Computed values

[LDA] InAl₂PAs₂ (I4̄m2, tetragonal): isotropic aggregate VS = 3.028 km s⁻¹, θD from the mean sound velocity = 352.6 K
[WC] LaB6 (Pm-3m), at 10 GPa: density of states within about 0.2 eV of the Fermi energy = 0.121 states/eV per atom
[PET-OMAD-S (machine-learned potential)] YGa₂ (P6/mmm, hexagonal): polycrystalline shear modulus in the Voigt-Reuss-Hill approximation = 54.08 GPa, Young's modulus (Voigt–Reuss–Hill average) = 130.1 GPa, stiffness matrix element C11 = 172.9 GPa, stiffness matrix element C12 = 53.73 GPa, stiffness matrix element C13 = 32.88 GPa, stiffness matrix element C33 = 101.2 GPa
[PW91] titanium nickel stannide (F4̄3m, cubic), on the lattice of HfNiSn: magnetic moment per atom = 0.00 μB/atom
[PBE] TaMo2 (I4/mmm): density of states within about 0.2 eV of the Fermi energy = 0.430 states/eV per atom, mean Fermi velocity ⟨vF⟩ = 7.833 10⁵ m/s
[PET-MAD-S 1.6 (machine-learned potential)] NbRuPtTi (P4mm): stiffness matrix element C44 = 72.23 GPa, polycrystalline Poisson's ratio ν (Hill average) = 0.363, longitudinal sound speed in the polycrystalline material = 4.761 km s⁻¹, isotropic aggregate VS = 2.208 km s⁻¹, θD from the mean sound velocity = 296.3 K
[PBEsol] In₂ScN₃ (P3̄m1, trigonal), on the lattice of In2AlN3: nearest-neighbor distance averaged over all atoms = 2.222 angstrom, average nearest-neighbor distance at the 6-coordinate Sc site = 2.187 angstrom
[PET-OMAD-S (machine-learned potential)] Ba₂Mg₄SbAs₃ (Cm, monoclinic): ΔEf = -0.89 eV per atom
[PBEsol] VTaC₂ (P6̄m2, hexagonal): K0 = 259 GPa
[PET-OMat-S (machine-learned potential)] Ni3In2S2 (R-3m): ΔEf = -0.42 eV per atom
[vdW-DF2] L12 AuCu₃ (Pm3̄m, cubic) (remark: doubtful): mean Fermi velocity ⟨vF⟩ = 9.238 10⁵ m/s
[PET-OMat-S (machine-learned potential)] zinc-blende aluminium arsenide (F4̄3m, cubic), at 0.5 GPa: mean phonon thermal conductivity κph at a temperature of 300 K = 74.08 W/m-K, average κL at 300 K (isotopically pure) = 74.08 W/m-K [expt.: AlAs (F-43m) at ambient pressure: thermal conductivity 98 W/(m K) (300 K)]
[PBEsol] rutile tin(IV) oxide (P4₂/mnm, tetragonal), +1.5% biaxial strain in the (001) plane, other dimensions held: nearest-neighbor distance averaged over all atoms = 2.084 angstrom, shortest center-to-vertex distance in the Sn coordination polyhedron = 2.084 angstrom, longest Sn–neighbour distance in the first coordination sphere = 2.104 angstrom
[PBEsol] rock-salt burnt lime (Fm3̄m, cubic): K0 = 116 GPa [expt.: bulk modulus 113 GPa]
[PET-MAD-S 1.6 (machine-learned potential)] CaCN2 (R-3m), +0.75% biaxial strain in the (0001) plane: wavenumber of the lowest-lying optical phonon at the Brillouin zone centre (negative if imaginary) = 243.6 1/cm
[HSE06] TiSi₂C₃ (P3m1, trigonal), -0.75% biaxial strain in the (0001) plane: calculated VBM–CBM gap = 2.01 eV